First-principles data

| Crystal | Space group | Functional | Result | expt. |
|---|---|---|---|---|
| AgFeV2O7 | P-1 | r²SCAN+U | hole effective mass at 32° from the c* axis 2.2 m_e; hole effective mass at 43° from the c axis 4.6 m_e; hole effective mass at 32° from the a axis 16 m_e | - |
| Sc2Zr2O7 | C2/m | DFT (r2SCAN) | hole eff. mass (b direction) 5.2 m_e; m_h* at 12° from [10−1] 5.4 m_e; hole effective mass along [101] 8.6 m_e | - |
| Rb2PbCeSe4 | P2/m | r²SCAN+rVV10 | hole effective mass at 7° from the a axis 0.48 m_e; hole eff. mass (b direction) 1.5 m_e; hole effective mass at 7° from the c* axis 3.5 m_e | - |
| NaLiTl2I4 | P2/m | r²SCAN+rVV10 | hole effective mass perpendicular to the ab plane 0.31 m_e; hole eff. mass (b direction) 0.92 m_e; effective hole mass parallel to a 0.93 m_e | - |
| Cs3(B12H12)At | R-3m | DFT (r2SCAN) | m_h* (ab plane) 1.6 m_e; m_h* along c 1.8 m_e | - |
| Na2PH | Cmcm | DFT (r2SCAN) | hole eff. mass (b direction) 1.5 m_e; effective hole mass parallel to a 1.6 m_e; m_h* along c 1.7 m_e | - |
| LaHfSbO6 | P-31c | DFT (r2SCAN) | m_h* (ab plane) 5.0 m_e; m_h* along c 6.1 m_e | - |
| TbSb3S6 | P2_1/m | r²SCAN+rVV10 | hole eff. mass (b direction) 0.76 m_e; m_h* at 13° from [10−1] 1.2 m_e; m_h* at 12° from [101] 1.6 m_e | - |
| Li2TlHgF8 | I-4m2 | DFT (r2SCAN) | m_h* (ab plane) 1.4 m_e | - |
| RbLiLaBr5 | C2/c | r²SCAN+rVV10 | hole effective mass at 11° from the a axis 5.7 m_e; hole eff. mass (b direction) 5.7 m_e; hole effective mass at 11° from the c* axis 7.9 m_e | - |
| CeH2Cl6 | C2/c | r²SCAN+rVV10 | hole eff. mass (b direction) 5.9 m_e; effective mass of holes at 4° to the bc-plane normal 10 m_e; hole effective mass at 4° from the c axis 11 m_e | - |
| Rb3KAu2H6 | P-3m1 | DFT (r2SCAN) | m_h* (ab plane) 5.9 m_e; m_h* along c 2.8 m_e | - |
| Ag2In2Te3Se | C2 | r²SCAN+rVV10 | hole effective mass at 2° from the a axis 0.33 m_e; hole eff. mass (b direction) 0.63 m_e; hole effective mass at 2° from the c* axis 0.68 m_e | - |
| C9H4Cl6O4 | P2_1 | r²SCAN+rVV10 | hole eff. mass (b direction) 12 m_e; effective hole mass parallel to a 31 m_e | - |
| AcRhPuO6 | P312 | DFT (r2SCAN) | m_h* (ab plane) 4.1 m_e; m_h* along c 8.2 m_e | - |
| Tm2S3 | P21/m | DFT (r2SCAN) | hole effective mass along [10−1] 0.34 m_e; hole eff. mass (b direction) 2.0 m_e; m_h* at 2° from [101] 2.3 m_e | - |
| C2H6K3O8P | P-1 | r²SCAN+rVV10 | effective mass of holes at 14° to the b-axis 44 m_e | - |
| YAuO2 | R-3m | DFT (r2SCAN) | m_h* (ab plane) 0.74 m_e; m_h* along c 5.1 m_e | - |
| Cs3US4 | P2/c | r²SCAN+rVV10 | hole effective mass along [101] 34 m_e; hole eff. mass (b direction) 47 m_e | - |
| NaTlReBr6 | P-31c | r²SCAN+rVV10 | m_h* (ab plane) 3.2 m_e; m_h* along c 2.0 m_e | - |
| Y2(CN2)NCl | Cmmm | DFT (r2SCAN) | m_h* along c 0.65 m_e; hole eff. mass (b direction) 3.2 m_e; effective hole mass parallel to a 4.2 m_e | - |
| Cu2O | Cmcm | DFT (r2SCAN) | hole eff. mass (b direction) 0.72 m_e; effective hole mass parallel to a 1.4 m_e; m_h* along c 2.2 m_e | Cu2O (cuprite, Pn-3m): hole mass = 0.7 m_e (single crystal, 1.2 K, magneto-absorption up to 32 T with exciton level fit) |
| Hf2SnF11 | Ibam | DFT (r2SCAN) | effective hole mass parallel to a 8.1 m_e; hole eff. mass (b direction) 12 m_e; m_h* along c 13 m_e | - |
| Na4TmSc3Se8 | R-3m | DFT (r2SCAN) | m_h* (ab plane) 0.44 m_e; m_h* along c 4.4 m_e | - |
| InTi2Br8 | C2/m | r²SCAN+U+rVV10 | hole effective mass at 19° from the c axis 1.0 m_e; effective mass of holes at 19° to the bc-plane normal 7.9 m_e; hole eff. mass (b direction) 8.5 m_e | - |
| In(SeH)Se | Pc | r²SCAN+rVV10 | m_h* along c 0.58 m_e; hole eff. mass (b direction) 0.87 m_e; m_h* normal to the bc plane 5.5 m_e | - |
| CaRuO4 | P-1 | DFT (r2SCAN) | effective mass of holes at 6° to the b-axis 4.8 m_e; hole effective mass at 10° from the a axis 16 m_e; hole effective mass at 5° from the c* axis 45 m_e | - |
| C9H13N3O3 | P-1 | r²SCAN+rVV10 | hole effective mass at 3° from the a axis 7.5 m_e; hole effective mass m_h* at 3° from the b* axis 45 m_e | - |
| RbLiUBr5 | C2/c | r²SCAN+U | m_h* along c 8.5 m_e | - |
| WOBr4 | I4/m | r²SCAN+rVV10 | m_h* (ab plane) 1.5 m_e; m_h* along c 1.2 m_e | - |
| Cd5ZnBr12 | C2/m | r²SCAN+rVV10 | hole eff. mass (b direction) 2.7 m_e; hole effective mass at 3° from the a axis 2.7 m_e; hole effective mass at 3° from the c* axis 4.9 m_e | - |
| KTlSb2O4 | C2 | DFT (r2SCAN) | hole effective mass at 14° from the c axis 1.1 m_e; hole eff. mass (b direction) 4.3 m_e; effective mass of holes at 14° to the bc-plane normal 8.4 m_e | - |